1. ordered MgSn0.5Ge0.5O3 (space group R3): vdW-DF2 calculated largest spacing between adjacent energy levels near the Fermi level 3.165 eV, calculated HOMO-LUMO gap 3.165 eV
2. BiSeI (bismuth selenoiodide) (space group Pnma), (010) surface plane, film 6.3 angstroms in thickness: DFT-PBE E_vac − E_CBM 4.1 eV [expt.: BiSeI (Pnma): electron affinity = 4.1 eV (film, UPS ionisation energy minus the measured optical gap)]
3. CuGaS2 (copper gallium sulfide) (space group Pmn2_1), (100) surface plane, film 5.7 angstroms in thickness: r²SCAN+D3(BJ)-ATM calculated bandgap energy 1.1 eV [expt.: bulk CuGaS2 (phase not stated): band gap = 2.4 eV (approximate)]
4. CdI2-type magnesium bromide, Te dopant on a Br site (TeBr), 1-in-18 doping, with -0.5% equibiaxial strain parallel to (0001): PBE+D3(BJ) net spin magnetization integrated over the cell 0.998 μ_B, largest on-site spin moment 0.381 μ_B
5. Bi2SbAsSeTe5 (space group Pm): HSE06@PBE calculated bandgap energy 0.3 eV
6. ordered In0.4Al0.6As0.8Sb0.2 (11-20) surface (space group R3m), film 8.5 angstroms in thickness: DFT-PBE calculated minimum vertical band gap 1.153 eV
7. GaAl2P2As (11-20) surface (space group P3m1), film 7.8 angstroms in thickness: DFT-r2SCAN E_vac − E_CBM 4.2 eV
8. rhombohedral Sb2Te3 (space group R-3m), sheet, 1 layer: PBE+D3(BJ) E_vac − E_CBM 4.1 eV
9. trigonal Te (space group P3221), (0001) surface, 7.9 Å film: DFT-PBEsol vacuum work function 5.0 eV [expt.: Te (hexagonal, P3121): work function = 4.95 eV]
10. PtCuAl4 (11-20) surface (space group R-3m), film 4.1 angstroms in thickness: DFT-r2SCAN surface energy 1.5 J/m2
11. YLuTa2O8 (space group P2), Ti substituting for Ta (site 2 of 2), 1 in 4: HSEsol calculated largest spacing between adjacent energy levels near the Fermi level 4.455 eV, calculated HOMO-LUMO gap 0.261 eV, net spin magnetization integrated over the cell 1 μ_B, largest on-site spin moment 0.272 μ_B
12. rock-salt aluminum arsenide (110) surface (space group Fm-3m), film 13.0 angstroms in thickness: DFT-PBEsol surface energy 0.8 J/m2
13. CoFe (110) surface (space group Pm-3m), film 4.0 angstroms in thickness: DFT-PBEsol density of states within about 0.2 eV of the Fermi energy 0.804 states/eV per atom, spin polarization near the Fermi level -53.87 %, largest on-site spin moment 2.796 μ_B
14. Al4PAs2Sb (space group P-42m), Te substituting for P, 1 in 4: DFT-r2SCAN a-axis lattice constant 5.786 Å, cell length c 5.803 Å, average bond length at the dopant site (4 nearest neighbors) 2.726 Å, change in average atomic volume 2.060 %
15. ZrSSe (space group P-3m1), 2D sheet, layer count 4: PBE+D3(BJ) energy of cleavage 0.4 J/m2
16. InAlS3 (space group R3c), neutral Al vacancy, 30-atom cell: DFT-PBEsol calculated largest spacing between adjacent energy levels near the Fermi level 1.411 eV, calculated HOMO-LUMO gap 0.000 eV
17. MnGa4 (space group Im-3m), neutral Mn vacancy (VMn), 30-site supercell: DFT-PBE density of states within about 0.4 eV of the Fermi energy 0.419 states/eV per atom, spin polarization near the Fermi level 7.86 %, net spin magnetization integrated over the cell 1.929 μ_B, largest on-site spin moment 1.216 μ_B
18. WMoSe3Te (space group Pmn21): PET-OMat-S+D3(BJ) (machine-learned potential) incompressibility 57 GPa
19. TaWS2Se2 (space group P-6m2), neutral S-on-Se antisite, 24-atom cell, from the pure elements: PBE+D3(BJ) E_f -0.7 eV
20. K2GeAs2 (space group Ibam), neutral K vacancy (VK), 30-site supercell: r²SCAN+D3(BJ) calculated largest spacing between adjacent energy levels near the Fermi level 1.208 eV, calculated HOMO-LUMO gap 0.000 eV
21. In2SbAs (space group P-4m2), (100) surface, 11.4 Å film: optB88-vdW E_vac − E_CBM 4.3 eV
22. Co2Cr3FeO8 (space group R-3m): DFT-PBE (remark: not the ground state) heat of formation -1.5 eV per atom
23. ordered WS0.5Se1.5 (space group P3m1): HSE03 calculated largest spacing between adjacent energy levels near the Fermi level 1.181 eV, calculated HOMO-LUMO gap 1.181 eV
24. zinc-blende gallium arsenide (space group F-43m): bond-order (force field) average volume per atom 23 Å³/atom [expt.: volume = 22.59 Å³/atom (diffraction)]
25. ordered SnSe0.5Te0.5 (space group R-3m): DFT-PBEsol average volume per atom 29 Å³/atom
26. Pb6S5Se (10-10) surface (space group P-3m1), film 10.9 angstroms in thickness: DFT-PBEsol average nearest-neighbor distance ⟨d_NN⟩ 2.752 Å, z_max − z_min of the slab's atomic positions 9.473 Å, smallest interatomic separation 2.646 Å
27. AlPO4 (space group I-4), Sn substituting for Al, 1 in 5: HSE06@PBE calculated HOMO-LUMO gap 1.396 eV, net spin magnetization integrated over the cell 1 μ_B, largest on-site spin moment 0.267 μ_B
28. Ga3Al3N5P (space group P3m1): DFT-r2SCAN a-axis lattice constant 3.250 Å, cell length c 16.07 Å
29. wurtzite AlP (space group P63mc), (11-20) surface, 3.9 Å film: DFT-HSE06 E_vac − E_CBM 3.5 eV
30. ordered InSe0.5S0.5 (space group R3m), Cl dopant on a Se site (ClSe), 1 of 7 replaced: DFT (LDA) (remark: doubtful: it includes the strain energy of another functional's geometry) energy of substitution 0.0 eV
31. W2Si3Ge (space group Amm2), neutral Ge vacancy, 36-atom cell, from the pure elements: MACE-MPA-0 (machine-learned potential) E_f 1.2 eV
32. ordered ZnSe0.5S0.5 (space group P-4m2), P dopant on a S site (PS), 1 of 8 replaced: DFT-PBEsol (remark: doubtful: it includes the strain energy of another functional's geometry) energy of substitution 2.2 eV